DFT results

HfH in P4/nmm was studied in DFT (r2SCAN), where its volume equals 12 Å3/atom. Sr5Tl3 in I4/mcm, No. 140 was studied in DFT (r2SCAN), where its volume equals 39 Å3/atom. KCrTe3 in Cmcm, No. 63 was studied in r2SCAN+rVV10, where its volume equals 31 Å3/atom. KAlAs2 in P4_2/mnm, No. 136 was studied in r2SCAN+rVV10, where its volume equals 26 Å3/atom. 1T-Lu2CCl2 in P-3m1 was studied in r2SCAN+D4, where its volume equals 20 Å3/atom. Rb2PtC2 in P-3m1 was studied in DFT (r2SCAN), where its volume equals 26 Å3/atom. Measurements on it find a volume of 26.08 Å³/atom (diffraction). Within r2SCAN+rVV10, CsHgScSe3 in P2_1/m, No. 11 is found to have a volume of 30 Å3/atom. Within optB86b-vdW, HgAuF5 in P-1 is found to have a volume of 16 Å3/atom. Within DFT (r2SCAN), Pt2SeCl2 in I-4m2 is found to have a volume of 23 Å3/atom. Mg3Pt2 in P6/mmm was studied in r2SCAN+rVV10, where its volume equals 28 Å3/atom. Li2CdBr4 in Pmn2_1, No. 31 was studied in r2SCAN+rVV10, where its volume equals 28 Å3/atom. Within DFT (r2SCAN), ErPO4 (erbium(III) phosphate) in I4_1/amd, No. 141 is found to have a volume of 12 Å3/atom. When ErPO4 (I41/amd) is measured, the volume is 11.73 Å³/atom (diffraction). CaHgCl4 in P2/c, No. 13 was studied in r2SCAN+rVV10, where its volume equals 27 Å3/atom. Within hybrid DFT (HSE06), LiGaGeO4 in Imma, No. 74 is found to have a volume of 10 Å3/atom. In the lab, LiGaGeO4 (R-3) shows a volume of 12.41 Å³/atom (diffraction). Within DFT (r2SCAN), PdAuAl4 in P4/mmm, No. 123 is found to have a volume of 18 Å3/atom. Na2LiSn3 in I4_1/amd, No. 141 was studied in DFT (r2SCAN), where its volume equals 25 Å3/atom.